First-principles data

TiSiC2 in P3m1, +1.5% uniaxial strain along [11-20] by DFT (LDA) (remark: doubtful: the k-points may have missed a band edge, or a crossing of bands) → reciprocal of the direction-averaged inverse hole effective mass 0.372 m0
Na2HgSe2 in I4/mmm by DFT (r2SCAN) (remark: doubtful) → reciprocal of the direction-averaged inverse hole effective mass 0.967 m0
wurtzite aluminium nitride in P6$_{3}$mc, (0001) in-plane biaxial strain of +2%, no out-of-plane cell relaxation by PBEsol+D3 → reciprocal of the direction-averaged inverse hole effective mass 0.619 m0
HfSiC$_{2}$ in P3m1, +1% strain applied along the [1$\bar{1}$00] axis by DFT (LDA) → reciprocal of the direction-averaged inverse hole effective mass 1.032 m0, strain-induced change in total energy 0.807 meV/atom, tension-positive uniaxial stress 2.078 GPa
half-Heusler lithium zinc phosphide, at 8 GPa by DFT (r2SCAN) → reciprocal of the direction-averaged inverse hole effective mass 0.246 m0
rock-salt barium monotelluride in Fm$\bar{3}$m, +0.75% strain applied along the [110] axis by DFT (LDA) → reciprocal of the direction-averaged inverse hole effective mass 0.334 m0, strain-induced change in total energy 0.268 meV/atom, tension-positive uniaxial stress 0.279 GPa
AlBN$_{2}$ in P$\bar{4}$m2 by DFT-PBEsol (remark: doubtful) → reciprocal of the direction-averaged inverse hole effective mass 0.704 m0
tetragonal rutile stannic oxide, +1.5% isotropic strain within the (001) plane by LDA (VWN) → reciprocal of the direction-averaged inverse hole effective mass 1.415 m0
KNa$_{2}$CuO$_{2}$ in I4mm, at 8 GPa by DFT-PBEsol (remark: doubtful) → reciprocal of the direction-averaged inverse hole effective mass 2.283 m0
BN in F-43m, +2% biaxial strain in the (110) plane by GFN1-xTB (tight binding) → reciprocal of the direction-averaged inverse hole effective mass 0.779 m0, strain-induced change in total energy 14.18 meV/atom, avg. in-plane stress (+ = tension) 18.61 GPa
cubic zinc telluride, -3.6% isotropic strain within the (001) plane by DFT-PBEsol → reciprocal of the direction-averaged inverse hole effective mass 0.185 m0, polycrystalline shear modulus in the Voigt-Reuss-Hill approximation 23.46 GPa, E$_{Hill}$ 62.29 GPa, strain-induced change in total energy 18.30 meV/atom, Voigt-Reuss-Hill Poisson ratio ν$_{VRH}$ 0.328 [observed: unstrained ZnTe (F-43m): shear modulus 23 GPa (polycrystal, 298 K), Young's modulus 61.1 GPa, Poisson's ratio 0.3 (isotropic average of measured elastic constants); unstrained ZnTe (zinc blende, F-43m): hole mass 0.6 m_e (single value)]
rock-salt strontium monoselenide, -1.6% strain applied along the [110] axis by DFT-PBEsol → reciprocal of the direction-averaged inverse hole effective mass 0.401 m0, polycrystalline shear modulus in the Voigt-Reuss-Hill approximation 29.66 GPa, E$_{Hill}$ 73.50 GPa, strain-induced change in total energy 1.573 meV/atom, tension-positive uniaxial stress -1.023 GPa
Li$_{8}$TeO$_{3}$ in Pm$\bar{3}$m by DFT (r2SCAN) (remark: doubtful) → reciprocal of the direction-averaged inverse hole effective mass 1.083 m0
CdZnTe2 in P3m1 by rSCAN → reciprocal of the direction-averaged inverse hole effective mass 0.258 m0
Ga2AlBN4 in P-42m by r2SCAN+D4 → reciprocal of the direction-averaged inverse hole effective mass 0.612 m0
rock-salt lithium fluoride by DFT (LDA) (remark: doubtful) → reciprocal of the direction-averaged inverse hole effective mass 2.484 m0